DFT results

[PBEsol] pyrochlore Y2Hf2O7 in Fd-3m (remark: without LO-TO splitting): ω_max(Γ) = 787 cm^-1
[PET-MAD-S 1.6 (machine-learned potential)] CuGa3As2Se2 in P-4m2, P = 4.5 GPa (remark: without LO-TO splitting): ω_max(Γ) = 289 cm^-1
[HSE06] SnGeSi in P3m1, -1% biaxial strain in the (0001) plane (remark: without LO-TO splitting): ω_max(Γ) = 466 cm^-1
[PBEsol] AgAcPH in P4/nmm, +3.6% [100]/[001] shear strain (remark: without LO-TO splitting): ω_max(Γ) = 923 cm^-1
[PET-OMat-S (machine-learned potential)] CrTiWN3 in P3m1 (remark: without LO-TO splitting): ω_max(Γ) = 611 cm^-1
[BEEF-vdW] Cu3Au-type ZrPt3 (remark: without LO-TO splitting): ω_max(Γ) = 163 cm^-1
[PBEsol] Ta2TiAlN2 in P4/nmm (remark: without LO-TO splitting): ω_max(Γ) = 537 cm^-1
[PBEsol] Li3BiSe3S in Cm (remark: without LO-TO splitting): ω_max(Γ) = 422 cm^-1
[PET-OMat-S (machine-learned potential)] LiCdPTe4 in I-4 (remark: without LO-TO splitting): ω_max(Γ) = 340 cm^-1
[PET-OMAD-S (machine-learned potential)] ScHf2Rh3 in P4/mmm (remark: doubtful: it relaxed to a cell whose proportions differ from the given one's by over 8%; without LO-TO splitting): ω_max(Γ) = 246 cm^-1
[r2SCAN] Y2H2O2SeS in Pm (remark: without LO-TO splitting): ω_max(Γ) = 3326 cm^-1
[r2SCAN] B7P2Bi3Sb2 in R3m, P = 7.5 GPa (remark: without LO-TO splitting): ω_max(Γ) = 801 cm^-1
[PET-OMat-S (machine-learned potential)] TaW2S4 in C2/m, using the VW2S4 cell parameters (remark: without LO-TO splitting): ω_max(Γ) = 408 cm^-1
[r2SCAN] rhombohedral KNbO3 in R3m, under biaxial strain of +0.5% in the (10-10) plane (remark: without LO-TO splitting): ω_max(Γ) = 599 cm^-1 [lab value: unstrained KNbO3 (R3m): highest zone-centre phonon 600 cm⁻¹ (A1(TO) frequency)]
[SevenNet-l3i5+D3(BJ) (machine-learned potential)] BaSrLa4Ca2O10 in I422 (remark: without LO-TO splitting): ω_max(Γ) = 619 cm^-1
[rVV10] WOBr3 in C2/m (remark: without LO-TO splitting): ω_max(Γ) = 539 cm^-1
[r2SCAN] Al3GaP2As2 in Amm2 (remark: without LO-TO splitting): ω_max(Γ) = 422 cm^-1
[HSE06] Mg2PbHgTe4 in P3m1 (remark: without LO-TO splitting): ω_max(Γ) = 249 cm^-1
[PBEsol] Na2ClBr in P4/mmm (remark: without LO-TO splitting): ω_max(Γ) = 181 cm^-1
[HSE06] Ni3Si in Fm-3m (remark: without LO-TO splitting): ω_max(Γ) = 308 cm^-1
[PBEsol] In4GaP4Sb in Imm2, P = 6 GPa (remark: without LO-TO splitting): ω_max(Γ) = 354 cm^-1
[r2SCAN] BaPdPbSi2 in I4mm (remark: without LO-TO splitting): ω_max(Γ) = 259 cm^-1
[LDA] AuCu2In in P4/mmm (remark: without LO-TO splitting): ω_max(Γ) = 220 cm^-1
[PBEsol] CdZnTe2 in Pmm2, +2% biaxial strain in the (001) plane, other dimensions held (remark: without LO-TO splitting): ω_max(Γ) = 178 cm^-1
[SevenNet-l3i5 (machine-learned potential)] Y2InC in R-3m (remark: without LO-TO splitting): ω_max(Γ) = 379 cm^-1
[HSE06] open-framework Si (Si24) in Cmcm, +2.25% [010]/[001] shear strain (remark: without LO-TO splitting): ω_max(Γ) = 544 cm^-1 [lab value: unstrained Si (Fd-3m): highest zone-centre phonon 520 cm⁻¹ (Raman scattering)]
[r2SCAN] L12 Ni3Sn in Pm-3m, under biaxial strain of +3% in the (001) plane (remark: without LO-TO splitting): ω_max(Γ) = 253 cm^-1
[r2SCAN] MgBi2O6 in P4_2/mnm, under biaxial strain of -1% in the (001) plane (remark: without LO-TO splitting): ω_max(Γ) = 688 cm^-1
[BLYP] BaLuO6I in P312 (remark: without LO-TO splitting): ω_max(Γ) = 553 cm^-1
[r2SCAN] Ru2Pt3 in R-3m, under biaxial strain of +1.6% in the (0001) plane (remark: without LO-TO splitting): ω_max(Γ) = 262 cm^-1
[vdW-DF3-opt1] Hf3LiAl2 in P4/mmm (remark: without LO-TO splitting): ω_max(Γ) = 401 cm^-1
[HSE06] SrCa2F6 in P-31m, (0001) in-plane biaxial strain of +1.6%, no out-of-plane cell relaxation (remark: without LO-TO splitting): ω_max(Γ) = 366 cm^-1